Q: What does DFT-r2SCAN give for HfZrCO (space group R3m)?
A: The Zr quadrupolar coupling constant C_Q (absolute value) is 8.65 MHz, the highest Zr NQR frequency is 2.59 MHz, the principal component of the electric field gradient at the carbon site is 0.51 ×10²¹ V/m², the C-site field-gradient asymmetry parameter is 0.00, the principal component of the electric field gradient at the oxygen site is -0.95 ×10²¹ V/m² and the O-site field-gradient asymmetry parameter is 0.00.

Task: estimate the DFT-r2SCAN result for Ti2CuGa (space group P4/mmm).
Answer: saturation magnetization 0.35 T and degree of spin polarisation at the Fermi energy 13 %

In experiments on Pd1 Te2 (P-3m1), the volume is 23.90 Å³/atom (113 K, diffraction).
Task: estimate the r2SCAN+rVV10 result for orthorhombic Pd1 Te2 (space group Pnma).
Answer: average volume per atom 24.9 Å^3/atom

Task: estimate the r2SCAN+rVV10 result for monoclinic Ge2 Na3 Se6 U1 (space group C2/m).
Answer: magnetic moment 0.00 μB per atom

Task: estimate the r2SCAN+rVV10 result for monoclinic Br2 O2 Pb2 Sr1 (space group C2/m).
Answer: electron effective mass m* 0.56 m0

Q: What does DFT-r2SCAN give for triclinic Cr2 Ni13 (space group P-1)?
A: The N(E_F) is 1.16 per eV per atom.

Task: estimate the DFT-HSE06 result for NaTl2InI4 (space group P2/m).
Answer: theoretical minimum direct energy gap 1.99 eV, theoretical band gap including spin-orbit coupling 1.70 eV and theoretical smallest same-k valence-to-conduction gap with SOC 1.77 eV

Q: What does DFT-r2SCAN give for tetragonal Rh4 Ti1 (space group I4/m)?
A: The interband imaginary permittivity ε″ at 0.5 eV is 126, the interband imaginary permittivity ε″ at 0.75 eV is 109, the interband imaginary permittivity ε″ at 1 eV is 95, the interband imaginary permittivity ε″ at 1.25 eV is 75, the interband imaginary permittivity ε″ at 1.5 eV is 72 and the interband imaginary permittivity ε″ at 2 eV is 44.

Q: What does DFT-r2SCAN give for rhombohedral Gd2Fe17?
A: The interband imaginary permittivity ε″ at 3 eV is 17 and the interband imaginary permittivity ε″ at 5 eV is 6.2.

Q: What does DFT-r2SCAN give for monoclinic As4 Rh1 (space group P21/c)?
A: The ε′(633 nm) is 12 and the dielectric loss factor ε″ at 633 nm wavelength is 14.

Task: estimate the DFT-r2SCAN result for orthorhombic Ni1 Pt6 V2 (space group Fmmm).
Answer: saturation magnetization 0.27 T and degree of spin polarisation at the Fermi energy 22 %

Q: What does DFT-r2SCAN give for tetragonal In1 Ir1 Pt1 Sc1 (space group I-4m2)?
A: The interband imaginary permittivity ε″ at 0.5 eV is 20, the interband imaginary permittivity ε″ at 0.75 eV is 18, the interband imaginary permittivity ε″ at 1 eV is 17, the interband imaginary permittivity ε″ at 1.25 eV is 18, the interband imaginary permittivity ε″ at 1.5 eV is 22 and the interband imaginary permittivity ε″ at 2 eV is 20.